According to optB86b-vdW, Pb$_{4}$HgS$_{3}$Se$_{2}$ (space group I4mm, No. 107) has an atomic volume of 26 Å^3/atom.
At the GGA-PBEsol level, Hg$_{3}$SSe$_{2}$ (space group P3m1, No. 156) shows an atomic volume of 28 Å^3/atom.
According to GGA-PBEsol, NaMoCl$_{6}$ (space group R$\bar{3}$, No. 148) (ε_[0001] = +3%, uniaxial) has an atomic volume of 25 Å^3/atom.
At the MS-B86bl level, Ag$_{2}$HgSiSeTe$_{3}$ (space group Cm, No. 8) shows an atomic volume of 30 Å^3/atom.
At the HSE level, HgZn$_{4}$Te$_{5}$ (space group R3m, No. 160) (at a pressure of 2 GPa) shows an atomic volume of 29 Å^3/atom.
At the HSE level, TiTa4Mo (space group C2/m) shows an atomic volume of 17 Å^3/atom.
According to PBEsol+D3(BJ), SrCaS$_{2}$ (space group R$\bar{3}$m, No. 166) has an atomic volume of 24 Å^3/atom.
According to GGA-PBEsol, Fe$_{2}$IrAl$_{3}$ (space group P4/mmm, No. 123) has an atomic volume of 12 Å^3/atom.
According to HSE, Zr$_{5}$Co (space group P4/mmm, No. 123) has an atomic volume of 21 Å^3/atom.
At the GGA-PBEsol level, BeZnPb$_{2}$N$_{4}$ (space group I$\bar{4}$, No. 82) shows an atomic volume of 13 Å^3/atom.
At the PET-OMat-S (machine-learned potential) level, CuRh2 (space group I4/mmm) shows an atomic volume of 13 Å^3/atom.
At the BLYP level, TaIr2Cu (space group I4/mmm) shows an atomic volume of 16 Å^3/atom.
At the r²SCAN level, LiMgSeCl (space group R3m, No. 160) shows an atomic volume of 24 Å^3/atom.
At the PET-OMat-S (machine-learned potential) level, FePTe (space group P2$_{1}$/c, No. 14) shows an atomic volume of 17 Å^3/atom.
According to MS-B86bl, InGa2AlAs4 (space group I-4) has an atomic volume of 25 Å^3/atom.
At the PET-OMAD-S (machine-learned potential) level, VHfMoC$_{3}$ (space group P$\bar{3}$m1, No. 164) shows an atomic volume of 10 Å^3/atom.
At the r2SCAN+D3(BJ)-ATM level, TiZrSn$_{2}$Sb$_{2}$ (space group P4mm, No. 99) shows an atomic volume of 23 Å^3/atom.
According to HSE, LiInGeF6 (space group P312) has an atomic volume of 16 Å^3/atom.
At the r2SCAN-L level, Sc$_{2}$RuIn (space group P4/mmm, No. 123) (at a pressure of 1 GPa) shows an atomic volume of 19 Å^3/atom. Experiment gives Sc2RuIn (P4/mmm) at ambient pressure a volume of 19.23 Å³/atom (293 K, diffraction).
According to TM, AgAlB$_{4}$ (space group P6/mmm, No. 191) has an atomic volume of 9 Å^3/atom.
According to HISS, Cu$_{2}$HgGeS$_{2}$Te$_{2}$ (space group C2, No. 5) ((010)-plane biaxial strain: +1%) has an atomic volume of 24 Å^3/atom.
According to r²SCAN, Ba$_{2}$NiHg (space group R3m, No. 160) has an atomic volume of 39 Å^3/atom.
According to MACE-MPA-0 (machine-learned potential), Rb$_{2}$CuAuC$_{4}$ (space group Pmmm, No. 47) (remark: doubtful: it relaxed to a cell whose proportions differ from the given one's by over 8%) has an atomic volume of 25 Å^3/atom.
At the r²SCAN level, BaCaW$_{2}$O$_{8}$ (space group I$\bar{4}$, No. 82) shows an atomic volume of 15 Å^3/atom.